{"compound": "Ba4Ag3Cu", "space_group": "Pmm2", "method": "vdW-DF2", "average DOS within approximately ±0.4 eV of the Fermi level [states/eV per atom]": 0.781}
{"compound": "Cs2SO3", "space_group": "P-3m1, #164", "method": "HSE", "hole effective mass m_h* harmonically averaged over directions [m0]": 2.317}
{"compound": "Ba2SiSe4", "space_group": "P21/m", "system": "Ge substituting for Si, 1 in 4", "method": "WC", "remark": "doubtful: it includes the strain energy of another functional's geometry", "ΔE_sub [eV]": 0.88}
{"compound": "InRuLa3", "space_group": "P6_3/mmc, #194", "system": "(10-10) surface plane, 13.0 Å thick", "method": "BLYP", "work function Φ [eV]": 1.92}
{"compound": "rhombohedral trinickel diselenide", "space_group": "R32, #155", "method": "LDA", "remark": "doubtful: it includes the strain energy of another functional's geometry", "formation energy [eV atom⁻¹]": -0.32, "measured": "formation enthalpy -179.5 kJ/mol (298.15 K, direct reaction calorimetry)"}
{"compound": "Zn4SSe2Te", "space_group": "Amm2, #38", "method": "Stillinger-Weber (force field)", "elastic-constant Debye temperature T_D [K]": 300.7}
{"compound": "InAu2Mg4", "space_group": "R-3m, #166", "system": "(10-11) surface plane, 11.9 Å thick", "method": "rev-vdW-DF2", "work function Φ [eV]": 3.89}
{"compound": "argutite (germanium dioxide)", "system": "Ta-on-Ge substitution, 1 of 8 replaced", "method": "r²SCAN", "a-axis lattice constant [Å]": 4.450, "unit-cell edge length c [Å]": 2.932, "mean dopant-site bond length (CN = 6) [Å]": 2.002, "atomic volume change ΔΩ/Ω_0 [%]": 3.960}
{"compound": "InCuAgHf", "space_group": "F-43m, #216", "system": "(110) surface plane, 11.5 Å thick", "method": "HSE", "remark": "doubtful", "average DOS within approximately ±0.2 eV of the Fermi level [states/eV per atom]": 0.385}
{"compound": "Al3MnZr3Si2", "space_group": "P-62m, #189", "system": "neutral Zr-on-Si antisite defect, 27 atoms per supercell", "method": "GGA-PBEsol", "average DOS within approximately ±0.4 eV of the Fermi level [states/eV per atom]": 0.653}
{"compound": "Sb2S3 (antimony trisulfide)", "space_group": "P-1, #2", "method": "PET-OMat-S+D3(BJ) (machine-learned potential)", "remark": "doubtful: it relaxed to a cell whose proportions differ from the given one's by over 8%", "average volume per atom [Å³/atom]": 25.8, "measured": "Sb2S3 (Pnma): volume 24.38 Å³/atom (293 K, diffraction)"}
{"compound": "AlIn5N4As2", "space_group": "P3m1, #156", "system": "Pb-on-In substitution (site 1 of 5), 1 of 15 replaced", "method": "HSE", "average DOS within approximately ±0.4 eV of the Fermi level [states/eV per atom]": 0.109}